First-principles data

Compound  Space group  Case  Functional  Remark  Result  experimental value
Sc2Cu9Ga  P4/mmm  on the lattice of Sc2Co9Ga  PBEsol+SOC  -  near-Fermi-level density of states (DOS, window half-width ≈ 0.4 eV) 0.558 states/eV per atom  -
NiMgAs  F-43m  -  GGA-PBEsol  -  C44 42.18 GPa; Poisson's ratio (Voigt–Reuss–Hill average) 0.319; polycrystalline longitudinal elastic wave velocity v_l 5.324 km s⁻¹; transverse sound velocity v_t of the polycrystalline aggregate 2.743 km s⁻¹; elastic Debye temperature θ_D 365.8 K  -
Fe5Al6  Immm  -1% biaxial strain in the (010) plane  GGA-PBEsol  -  lattice parameter a 3.951 angstrom; cell length b 5.960 angstrom; cell parameter along the c axis 11.71 angstrom; density 5.312 g/cm^3; ⟨d_NN⟩ 2.429 angstrom; minimum first-shell distance around Al 2.410 angstrom  -
VFeCoNi  Pmmm  -  SevenNet-l3i5 (machine-learned potential)  without LO-TO splitting  highest Γ-point phonon frequency 272 cm-1  -
CaTi2O4-type magnesium aluminate  -  (001) biaxial strain, ε = +3.6%  GGA-PBEsol  -  strain-induced change in total energy 28.46 meV per atom; half-trace of the in-plane stress tensor (compression negative) 13.84 GPa  -
KNiO6I  P312  +2.4% uniaxial strain along [0001]  SCAN  doubtful  hole conductivity effective mass (directional harmonic mean) 4.892 m₀  -
D022 VPt3  I4/mmm  nonmagnetic calculation  GGA-PBEsol  -  lattice parameter a 3.843 angstrom; cell parameter along the c axis 7.791 angstrom; density 18.36 g/cm^3; ⟨d_NN⟩ 2.717 angstrom  VPt3 (I4/mmm): a = 3.846, c = 7.796 Å
Ti2Fe2Ir2SnAl  P-4m2  -  PBEsol+SOC  -  near-Fermi-level density of states (DOS, window half-width ≈ 0.2 eV) 0.438 states/eV per atom; maximum local spin moment 0.637 μ_B; largest magnitude of the atomic orbital moment μ_L 0.014 μ_B  -